Calculated properties

Formula, Symmetry, Case, Functional, Remark, Result, expt.
CaRbCl3, R3c, -, TASK, -, calculated widest gap near the Fermi level 7.782 eV; calculated gap between filled and empty levels 7.782 eV, -
BiIn2Sr, -, "(100)-oriented film, film thickness ~10 Å, plane indexed on the ordered lattice", HSE06, doubtful, work function 3.4 eV, -
Rb2PtH6, Fm-3m, -, LAK, -, calculated widest gap near the Fermi level 4.257 eV; calculated gap between filled and empty levels 4.257 eV, -
(010)-oriented CuAu3Mg2 surface, Cmmm, 6.7 Å thick film, PBEsol, -, surface energy 1.1 J/m2, -
Zn5Mg2O7, Immm, "copper on the zinc site (site 2 of 3), 10% Cu substitution", PBEsol+D3(BJ), -, net spin moment of the cell 0.997 μB; largest spin moment on one atom 0.561 μB, -
InNi5P, P4/mmm, "antimony on the phosphorus site, 1 of 4 replaced", PBEsol, "doubtful: the average over energy may be far from the value at the Fermi level itself, and can even change the other way", density of states within about 0.4 eV of the Fermi level 0.458 states/eV per atom, -
ScI3, R-3, "2D form, number of layers: 1", rVV10, -, ionization energy 6.2 eV, -
SnCu3Cs2F12, R-3m, -, SCAN0, not the ground state, calculated widest gap near the Fermi level 6.434 eV; calculated gap between filled and empty levels 6.434 eV; largest spin moment on one atom 0.868 μB, "SnCu3Cs2F12 (monoclinic low-temperature phase, P21/c): ordered moment = 0.52 μB (for Cu, 10 K, neutron powder diffraction)"
(001)-oriented NbGdO4 surface, I4_1/a, 11.0 Å thick film, PBEsol, -, mean distance to the nearest neighbour 1.935 Å; distance between the film's outermost nuclei 10.08 Å; shortest distance between two atoms 1.826 Å, -
LaPtGe2, Cmcm, "(001) surface, 8.8 Å film", r2SCAN+SOC, -, density of states within about 0.2 eV of the Fermi level 0.447 states/eV per atom, -
Sn6V6Y, P6/mmm, "antimony on the tin site (6-fold site), 1 of 18 replaced", r2SCAN, -, substitution energy -0.3 eV, -
(100)-oriented CoScH3 surface, Cmcm, 5.2 Å thick film, HSE06, -, net moment 0.3 μB/atom, -
(11-20)-oriented La2Cu2GeSn surface, P-6m2, 4.4 Å thick film, r2SCAN, -, surface energy 1.1 J/m2, -
tetragonal YC2, -, "boron on the carbon site, 1 of 16 replaced", PBEsol, -, substitution energy 0.5 eV, -
Zr3Pt2AuAl3, P31m, -, r2SCAN, -, density of states within about 0.4 eV of the Fermi level 0.483 states/eV per atom, -
Pb3SnSe4, I4/mmm, -, r2SCAN, -, volume 29 Å³/atom, -
Al2MgB6, -, "(10-10)-oriented film, ~14 Å thick ({11-20} of the parent hexagonal lattice), outermost Al replaced by Ga", HSE06, -, density of states within about 0.2 eV of the Fermi level 0.135 states/eV per atom, -
Zn8Pd4Y, C2/m, "neutral zinc vacancy (12-fold site), 26-atom supercell, elemental reference states", HSE06, doubtful: it includes the strain energy of another functional's geometry, defect formation energy 1.4 eV, -
(100)-oriented NiPt2W surface, I4/mmm, 9.5 Å thick film, LDA, -, work function 5.3 eV, -
(110)-oriented InAgIrMg surface, F-43m, 9.1 Å thick film, HSE06, doubtful: it includes the strain energy of another functional's geometry, surface energy 1.1 J/m2, -
VBaO2H, Pmmm, "fluorine on the oxygen site, 1 of 12 replaced", r2SCAN, doubtful: it includes the strain energy of another functional's geometry, substitution energy -0.5 eV, -
V2O5, P21/c, "sheet, 1 layer", LDA+U, -, ionization energy 8.9 eV, -
(110)-oriented Ga2PdMn surface, P4/mmm, 5.9 Å thick film, PBEsol, -, work function 4.7 eV, -
AlGa7N5As3, P1, -, HSE06, -, density of states within about 0.4 eV of the Fermi level 0.055 states/eV per atom, -